{"formula": "AlB2-type YB2", "sg": "P6/mmm", "case": "-1% uniaxial strain along [11-20]", "measured": "unstrained YB2 (AlB2 type, P6/mmm): density 5.05 g/cm³ (calculated from lattice parameters); unstrained YB2 (hexagonal, P6/mmm): a = 3.298, c = 3.843 Å", "xc": "GGA-PBEsol", "unit-cell parameter c [Å]": 3.830, "mass per unit volume [g/cc]": 5.211, "mean distance to the closest neighbouring atom [Å]": 2.143, "shortest Y–X distance (X in the first shell) [Å]": 2.682, "d_max from Y to its first coordination shell [Å]": 2.690, "average lateral strain [%]": 0.149}
{"formula": "Chevrel phase Mo₆InS₈", "case": "-2.25% biaxial strain in the (0001) plane", "xc": "r²SCAN", "mean atomic volume [Å3/atom]": 18.2}
{"formula": "MgCd₃Zn₂O₆", "sg": "#8", "case": "-0.8% biaxial strain in the (001) plane", "xc": "GGA-PBE", "d_max from Zn to its first coordination shell [Å]": 2.028, "strain component in the direction normal to (001) [%]": 1.025}
{"formula": "Ta₂MoSi₆", "sg": "#21", "xc": "GGA-PBEsol", "E_form [eV per atom]": -0.56}
{"formula": "CsPbBr₂Cl", "sg": "#123", "case": "+2% biaxial strain in the (110) plane, other dimensions held", "xc": "AM05", "remark": "without LO-TO splitting", "highest optical phonon frequency at Γ [cm^-1]": 101}
{"formula": "ScInGaAlS₆", "sg": "#146", "case": "-1.5% biaxial strain in the (11-20) plane, other dimensions held", "xc": "PET-OMAD-S+D3(BJ) (machine-learned potential)", "energy relative to the unstrained structure [meV/atom]": 5.780, "mean in-plane stress (negative in compression) [GPa]": -3.381}
{"formula": "MnFeCo3Ni3", "sg": "P-4m2", "case": "+1.2% biaxial strain in the (001) plane", "xc": "MEAM (force field)", "energy relative to the unstrained structure [meV/atom]": 2.459, "mean in-plane stress (negative in compression) [GPa]": 2.847}
{"formula": "ordered Sn₀.₁₂₅Ge₀.₁₂₅Si₀.₇₅", "sg": "#111", "case": "+2.25% uniaxial strain along [110], other dimensions held", "xc": "PET-OMat-S (machine-learned potential)", "softest optical mode frequency at q = 0 (negative if unstable) [cm^-1]": 84.45}
{"formula": "Mo2S3Se", "sg": "R3m", "xc": "PBE+D3(BJ)", "mean atomic volume [Å3/atom]": 17.7}
{"formula": "Cu₃GaN", "sg": "#221", "xc": "SevenNet-0 (machine-learned potential)", "mean atomic volume [Å3/atom]": 12.1}
{"formula": "ZrSi7C8", "sg": "P3m1", "xc": "SevenNet-0 (machine-learned potential)", "mean atomic volume [Å3/atom]": 11.2}
{"formula": "In2GaAlO4", "sg": "P312", "xc": "GGA-PBE", "mean atomic volume [Å3/atom]": 12.7}
{"formula": "BaScMn₄O₇", "sg": "#5", "xc": "r²SCAN", "net magnetization [μB per atom]": 0.00}
{"formula": "ordered InAs₀.₅Sb₀.₅", "sg": "#115", "xc": "r²SCAN", "softest optical mode frequency at q = 0 (negative if unstable) [cm^-1]": 45.16}
{"formula": "lithium iodide (LiI)", "sg": "#139", "measured": "LiI (Fm-3m): band gap 6.4 eV", "xc": "HSE06@PBE", "computed Eg [eV]": 4.87}
{"formula": "HfW₃O₈", "sg": "#12", "xc": "GGA-PBEsol", "computed Eg [eV]": 0.00}
{"formula": "GaIn2PAs2", "sg": "I-4m2", "xc": "PET-MAD-S 1.6+D3(BJ) (machine-learned potential)", "E_form [eV per atom]": -0.38}
{"formula": "cadmium iodide (CdI₂)", "case": "2D slab, +2% biaxial strain in its plane", "xc": "LDA", "ionisation energy [eV]": 6.51}
{"formula": "Sr₄Al₂TaNbO₁₂", "sg": "#139", "xc": "r2SCAN+rVV10", "E_form [eV per atom]": -3.34}
{"formula": "MgZnSe2", "sg": "P3m1", "case": "P3m1 order with 12% unlike pairs", "xc": "LDA", "mass per unit volume [g/cc]": 4.378, "mean distance to the closest neighbouring atom [Å]": 2.463, "length of lattice vector a [Å]": 4.035, "unit-cell parameter c [Å]": 26.65}
{"formula": "Ga₇AlAs₆Sb₂", "sg": "#6", "xc": "GGA-PBEsol", "E_form [eV per atom]": -0.24}
{"formula": "CsK₂ScV₂O₈", "sg": "#164", "case": "-2% uniaxial strain along [11-20]", "xc": "GGA-PBE", "average lateral strain [%]": 0.569}
{"formula": "4H-barium manganite", "sg": "#194", "case": "-3% biaxial strain in the (11-20) plane", "xc": "PET-OMat-S (machine-learned potential)", "remark": "not the ground state", "energy relative to the unstrained structure [meV/atom]": 20.09, "mean in-plane stress (negative in compression) [GPa]": -8.465}
{"formula": "CoRu₂", "sg": "#164", "case": "on the lattice of CoAl2", "xc": "GGA-PBEsol", "mean density of states in a window of roughly ±0.2 eV centred on EF [states/eV per atom]": 1.555, "average Fermi velocity [10⁵ m/s]": 3.417, "spin polarization P close to the Fermi level [%]": -13.17, "maximum spin magnetic moment on a single atom [Bohr magnetons]": 1.442, "ħω_p (directional average) [eV]": 7.491, "Drude plasma frequency for light polarized in the basal plane [eV]": 8.001}
{"formula": "InGa3Te4", "sg": "P3m1", "xc": "r2SCAN+D3(BJ)", "computed Eg [eV]": 0.48}
{"formula": "La₅AgPb₃", "sg": "#193", "xc": "GGA-PBE", "mean atomic volume [Å3/atom]": 32.7}
{"formula": "TlCaF3", "sg": "Pm-3m", "xc": "PET-OMat-S (machine-learned potential)", "shear modulus (VRH average) [GPa]": 23.70, "Young's modulus E in the Hill approximation [GPa]": 61.43, "C11 [GPa]": 101.0, "C12 [GPa]": 24.76, "C44 [GPa]": 17.08, "VRH Poisson's ratio": 0.296}
{"formula": "Al₃P₂Sb", "sg": "#156", "xc": "GGA-PBEsol", "E_form [eV per atom]": -0.35}
{"formula": "Li₃Zr₂Ir₃B", "sg": "#160", "xc": "revPBE", "mean density of states in a window of roughly ±0.2 eV centred on EF [states/eV per atom]": 0.578}
{"formula": "WTiSi₂", "sg": "#26", "xc": "MACE-MPA-0 (machine-learned potential)", "remark": "doubtful: it relaxed to a cell whose proportions differ from the given one's by over 8%", "E_form [eV per atom]": -0.41}
{"formula": "TiSiS₂", "sg": "#25", "case": "+0.5% uniaxial strain along [100]", "xc": "PBE+D3(BJ)", "length of lattice vector a [Å]": 3.278, "lattice constant b [Å]": 3.319, "unit-cell parameter c [Å]": 6.061, "mass per unit volume [g/cc]": 3.528, "mean distance to the closest neighbouring atom [Å]": 2.446, "shortest Ti–X distance (X in the first shell) [Å]": 2.501}
{"formula": "Hf₂CoPt₂Si₄", "sg": "#44", "xc": "GGA-PBEsol", "remark": "doubtful: it includes the strain energy of another functional's geometry", "E_form [eV per atom]": -0.50}